Simulation summary

CsAu<sub>2</sub>F<sub>7</sub> in C2/c by HISS+SOC -> calculated E<sub>g</sub> (direct) 5.198 eV
Mg5S4Se in I4/mmm, (100) surface, 3.7 Å film by HSE06 -> calculated E<sub>g</sub> (direct) 2.652 eV
(0 1 0) BaSnS<sub>3</sub> surface in Pnma, 3.9-Å-thick slab by r²SCAN+D3(BJ) -> calculated E<sub>g</sub> (direct) 3.095 eV
(11-20) RbLiSnF<sub>6</sub> surface in P312, 10.8-Å-thick slab by HSE12 -> calculated E<sub>g</sub> (direct) 5.111 eV
scheelite-type CsTcO4 in I41/a by AM05 -> calculated E<sub>g</sub> (direct) 3.925 eV
(1 0 0) ZrTiGe<sub>2</sub>O<sub>8</sub> surface in Cmm2, 9.6-Å-thick slab by HSE06 -> calculated E<sub>g</sub> (direct) 2.800 eV
(1 0 0) TiSiO<sub>4</sub> surface in P-42<sub>1</sub>m, 8.7-Å-thick slab by HSE06 -> calculated E<sub>g</sub> (direct) 3.896 eV
Ba2NH in P-3m1, (11-20) surface, 5.8 Å film by HSE06 -> calculated E<sub>g</sub> (direct) 1.242 eV
CsLiTeCl6 in P312, (11-20) surface, 9.9 Å film by LDA -> calculated E<sub>g</sub> (direct) 0.940 eV
(1 1 0) YCuP surface in I4<sub>1</sub>md, 5.5-Å-thick slab by HSE06 -> calculated E<sub>g</sub> (direct) 0.582 eV
(1 0 0) CsKPdH<sub>4</sub> surface in I-4m2, 15.2-Å-thick slab by HSE06 -> calculated E<sub>g</sub> (direct) 3.760 eV
(1 0 0) Sr<sub>3</sub>AsSb surface in Pmmn, 7.1-Å-thick slab by HSE06 -> calculated E<sub>g</sub> (direct) 0.593 eV
Na2CN2 in C2/m, (010) surface, 4.9 Å film by N12 -> calculated E<sub>g</sub> (direct) 2.559 eV
ScSbSeTe<sub>2</sub> in C2/m by r²SCAN+D3(BJ)+SOC -> calculated E<sub>g</sub> (direct) 0.980 eV
(1 1 0) PbO<sub>2</sub> surface in C2/m, 8.8-Å-thick slab by GGA-PBEsol -> calculated E<sub>g</sub> (direct) 0.425 eV
(0 1 0) SrSnS<sub>2</sub> surface in Cm, 11.7-Å-thick slab by HSE06 -> calculated E<sub>g</sub> (direct) 2.093 eV
(1 1 0) ZnPo surface in F-43m, 15.5-Å-thick slab by HSE06 -> calculated E<sub>g</sub> (direct) 1.123 eV
(1 0 0) GaB<sub>2</sub>P<sub>3</sub> surface in Imm2, 8.4-Å-thick slab by N12 -> calculated E<sub>g</sub> (direct) 0.910 eV
CsKNa2Te2 in P-3m1, (10-10) surface, 4.6 Å film by HSE06 -> calculated E<sub>g</sub> (direct) 1.586 eV
(1 0 0) Ca<sub>3</sub>N<sub>2</sub> surface in C2/m, 19.4-Å-thick slab by HSE06 -> calculated E<sub>g</sub> (direct) 1.347 eV; vs measured: bulk Ca3N2 (α, anti-bixbyite, Ia-3): band gap = 1.55 eV
SnSe in P2<sub>1</sub>/m, two-dimensional (2D) nanosheet, 4-layer-thick film by HSE06 (remark: doubtful: the cells may differ in a second way, such as a distortion that only some of them made, so their differences needn't come from the stated change) -> calculated E<sub>g</sub> (direct) 1.246 eV, directionally averaged hole effective mass (harmonic mean) 0.153 m0; vs measured: bulk SnSe (orthorhombic (GeS-type, Pnma)): smallest direct gap = 1.07 eV (single crystal, 20 K, photoreflectance)
(3 1 1) ThS<sub>2</sub> surface in Fm-3m, 11.9-Å-thick slab by HSE06 -> calculated E<sub>g</sub> (direct) 3.109 eV
(0 1 0) Ag<sub>2</sub>TeS<sub>2</sub>Se surface in Cmc2<sub>1</sub>, 12.6-Å-thick slab by HSE06 -> calculated E<sub>g</sub> (direct) 2.218 eV
ScBr<sub>3</sub> in R-3, two-dimensional (2D) nanosheet, 3-layer-thick film by HSE06+D3 (remark: doubtful: the cell may not be fully relaxed) -> calculated E<sub>g</sub> (direct) 4.519 eV; vs measured: bulk ScBr3 (R-3): optical gap = 3.5 eV (p to d band edge, approximate, optical absorption)
HfSe<sub>2</sub> in R-3m, two-dimensional (2D) nanosheet, 4-layer-thick film by HSE06+D3 -> calculated E<sub>g</sub> (direct) 2.235 eV; vs measured: bulk HfSe2 (1T, P-3m1): smallest direct gap = 2.02 eV (reflectivity)
(11-20) Li<sub>2</sub>CaAg<sub>2</sub>As<sub>2</sub> surface in R-3m, 11.0-Å-thick slab by HSE06 -> calculated E<sub>g</sub> (direct) 0.398 eV
Mg<sub>2</sub>ZnS<sub>2</sub>Se in Cmc2<sub>1</sub> by HISS -> calculated E<sub>g</sub> (direct) 4.285 eV, directionally averaged hole effective mass (harmonic mean) 0.653 m0
(0 1 0) In<sub>2</sub>SnTeO<sub>8</sub> surface in Cmmm, 10.5-Å-thick slab by GGA-PBEsol -> calculated E<sub>g</sub> (direct) 0.949 eV
(0 1 0) Cu<sub>2</sub>TeSe<sub>3</sub> surface in Cc, 17.1-Å-thick slab by r²SCAN -> calculated E<sub>g</sub> (direct) 0.329 eV
AgIn2Te3I in Cm by sX-LDA -> calculated E<sub>g</sub> (direct) 0.989 eV
(0 1 0) CuZnGaSe<sub>3</sub> surface in Cm, 7.9-Å-thick slab by r²SCAN+rVV10 -> calculated E<sub>g</sub> (direct) 1.546 eV
InGa<sub>2</sub>Te<sub>3</sub> in C2/m, two-dimensional (2D) nanosheet, 2-layer-thick film by OFR2 -> calculated E<sub>g</sub> (direct) 1.434 eV